Computed values

SnS₂, atomically thin sheet, fixed WS₂ cell | WC | density of states within about 0.2 eV of the Fermi level: 0.545 states/eV per atom
K₄NaAgCl₆ (space group Cmmm) | PBE | volume: 29.2 Å³/atom
LaBiTi₂O₆ (space group P4/mmm) | PBEsol | volume: 12.1 Å³/atom
In3NP2 (space group P3m1) | LDA (remark: without LO-TO splitting) | highest zone-center phonon: 507 cm-1
marcasite-type OsP₂ (space group Pnnm), +2% uniaxial deformation along [100] | MACE-MPA-0 (machine-learned potential) | energy relative to the unstrained cell: 5.273 meV/atom | uniaxial stress, positive in tension: 5.736 GPa
MgMnZnN₃ (space group Cc), -1.2% (100) biaxial strain | PET-OMat-S (machine-learned potential) | energy relative to the unstrained cell: 2.337 meV/atom | mean in-plane stress, positive in tension: -2.625 GPa
cubic BaTiO₃ (space group Pm3̄m) | HSE03 | computed band gap: 2.88 eV [experimental value: band gap 3.41 eV (thermal gap from high-temperature equilibrium conductivity (above 600 C), conductivity minimum vs PO2)]
FeCuSi₂ (space group Pmn2₁) | PBE | magnetic moment: 0.24 μB/atom
TiSi3O8 (space group P3m1) | optB88-vdW | computed smallest direct gap: 4.286 eV
Hf₃ZrTi₂N₆ (space group P1̄) | r2SCAN | lattice constant a: 3.152 Å | lattice constant b: 5.446 Å | lattice constant c: 8.325 Å | density: 10.10 g/cm³ | mean distance to the nearest neighbour: 2.201 Å | shortest distance from N to its first shell of neighbours: 2.174 Å
Cr₇Ru₆C₈ (space group P6/m) | PBE | lattice constant a: 9.569 Å | lattice constant c: 2.785 Å
ScCu₂ (space group I4/mmm) | PBEsol (remark: doubtful: the result may have an error that comes from the set-up or the analysis) | melting point: 1068 K [experimental value: melting point 1263 K]
CoAgCu4 (space group Pm) | PBEsol | volume: 12.1 Å³/atom
Na₂Te (space group P6₃/mmc) | MACE-MPA-0 (machine-learned potential) | formation energy: -0.88 eV/atom [experimental value: Na2Te (Fm-3m): formation enthalpy -349.4 kJ/mol (298 K)]
Si4C3Ge (space group Amm2), +1.6% uniaxial strain along [010] | AM05 | density of states within about 0.2 eV of the Fermi level: 0.102 states/eV per atom
MoSSe (space group P6₃mc), +1.6% uniaxial deformation along [11̄00] | GFN1-xTB (tight binding) (remark: doubtful: it relaxed to a cell whose proportions differ from the given one's by over 8%) | lowest optical phonon at the zone centre (negative if imaginary): 16.24 cm⁻¹